Simulation summary

crystal, symmetry, system, method, remark, result, expt.
tetragonal YGe₃, I4/mmm, -, HISS, -, average volume per atom 20 Å³ per atom, -
orthorhombic ordered Hf₀.₁₂₅Zr₀.₈₇₅, Immm, -1.2% biaxial strain in the (100) plane, r2SCAN meta-GGA, -, average volume per atom 23 Å³ per atom, -
Cu4Sn, R-3m, -, TM, -, electronic DOS in a window of about ±0.2 eV centered on the Fermi energy 0.292 states/eV per atom, -
SnIn4S7, P-3m1, -, rev-vdW-DF2, -, computed band gap Eg 0.0 eV, -
orthorhombic C₃H₅N₃O₈, Cmc2₁, -, r²SCAN+D4, doubtful, electron band mass 6.70 m0, -
monoclinic Y₆ScInN₈, P2/m, -1.6% uniaxial strain along [100], DFT (PBEsol), -, computed band gap Eg 0.4 eV, -
tetragonal MoPdNi₂Ge₂, P4mm, -, r2SCAN meta-GGA, -, average volume per atom 14 Å³ per atom, -
cubic Mn₂CoIn, F4̄3m, +2.4% biaxial strain in the (001) plane, rSCAN, doubtful, electronic DOS in a window of about ±0.2 eV centered on the Fermi energy 0.405 states/eV per atom; ⟨vF⟩ 2.963 10⁵ m/s; spin polarization ratio near the Fermi energy 36.91 %; largest on-site spin moment 3.481 μB, -
cubic PbNbO₃, Pm3̄m, -, MACE-MPA-0 (machine-learned potential), -, isotropic shear modulus μ (Hill approximation) 46.56 GPa; Young's modulus (Voigt–Reuss–Hill average) 128.3 GPa; single-crystal elastic constant C11 269.1 GPa; single-crystal elastic constant C12 129.0 GPa; single-crystal elastic constant C44 35.23 GPa; Poisson's ratio (Hill) 0.378, -
YNaGe2S4, P2/m, -, LAK, doubtful: it includes the strain energy of another functional's geometry, ΔEf -1.1 eV/atom, -
C18H10Cl2O2S2, P-1, -1.2% uniaxial strain along [100], HSE06+D3(BJ), doubtful, orientationally averaged effective hole mass (harmonic average) 7.494 m0, -
CrCo2Te4, C2/m, -, BLYP, doubtful: it includes the strain energy of another functional's geometry, ΔEf 0.2 eV/atom, -
orthorhombic In₂Al₃As₃Sb₂, Imm2, +1.5% biaxial strain in the (001) plane, PBE0, -, computed band gap Eg 1.7 eV, -
V2W2S7Te, P3m1, on the lattice of Nb2W2S7Te, PBEsol+DMFT, -, largest long-lived d-shell local moment in the paramagnetic state 0.632 μB; largest instantaneous d-shell magnetic moment 1.906 μB; effective mass enhancement 1.565, -
cubic Hg₄P₆N₁₂O, I4̄3m, -, r2SCAN meta-GGA, -, orientationally averaged effective hole mass (harmonic average) 2.428 m0, -
rhombohedral CeFeO₃, R3̄c, -, DFT (PBEsol), doubtful, net magnetic moment μ 0.4 μ_B/atom, -
In4BN4Sb, R3m, -, rev-vdW-DF2, -, electronic DOS in a window of about ±0.2 eV centered on the Fermi energy 0.136 states/eV per atom, -
Fe3Ni7, C2/m, +4.5% biaxial strain in the (001) plane, HSE06 hybrid DFT, -, computed band gap Eg 0.0 eV, -
orthorhombic Cs₄F₃Br, Pmmm, -, SOGGA11, -, computed band gap Eg 3.5 eV, -
rhombohedral LiBi₂NbO₆, R3, -, DFT (PBEsol), doubtful, electron band mass 0.96 m0, -
Pb2Cd2SeTe3, Pmm2, -, r2SCAN meta-GGA, doubtful: the gap is so narrow that the bands may be crossed or inverted, computed minimum direct band gap 0.934 eV, -
chalcopyrite CuGaTe2, I-42d, -, GLLB-SC, -, computed band gap Eg 0.9 eV, band gap 1.24 eV (at about 300 K)
rhombohedral AuInSTe, R3m, -, HSE06 hybrid DFT, -, ΔEf -0.3 eV/atom, -
WCr2PtC, P4/mmm, +1% biaxial strain in the (001) plane, PBEsol+SOC, -, electronic DOS in a window of about ±0.4 eV centered on the Fermi energy 0.923 states/eV per atom; largest on-site spin moment 1.373 μB; maximum absolute m_orb over all atomic sites 0.010 μB, -
Na2SnBr4, Cmmm, -, HSE06 hybrid DFT, doubtful: it includes the strain energy of another functional's geometry, ΔEf -1.4 eV/atom, -
trigonal Cd₃ZnS₃Te, P3m1, -2% uniaxial strain along [11-20], N12, -, average volume per atom 25 Å³ per atom, -
monoclinic Ca₃MgMo₄O₁₆, C2, -, DFT (PBEsol), doubtful, electron band mass 8.10 m0, -
tetragonal GaSnBi, I4mm, +0.5% biaxial strain in the (100) plane, r2SCAN meta-GGA, -, average volume per atom 26 Å³ per atom, -
tetragonal LuPt₃Ge, P4mm, -, HSE06 hybrid DFT, -, electronic DOS in a window of about ±0.2 eV centered on the Fermi energy 0.311 states/eV per atom, -
orthorhombic LaMn₂Si₂N, Cmmm, -1% uniaxial strain along [100], DFT (PBEsol), -, distance from N to its farthest first-shell neighbor 1.967 Å; avg. transverse strain εT 0.194 %, -
orthorhombic Cs₂KRbMg₂Cd₂Sb₄, Fmm2, +1.2% uniaxial strain along [100], LAK, -, electron band mass 0.18 m0, -
trigonal NbW₃Se₇Te, P3m1, -, r²SCAN+D3(BJ), -, electronic DOS in a window of about ±0.4 eV centered on the Fermi energy 0.259 states/eV per atom; isotropic shear modulus μ (Hill approximation) 30.28 GPa; Young's modulus (Voigt–Reuss–Hill average) 75.15 GPa; single-crystal elastic constant C11 154.1 GPa; single-crystal elastic constant C12 49.48 GPa; single-crystal elastic constant C13 11.49 GPa, -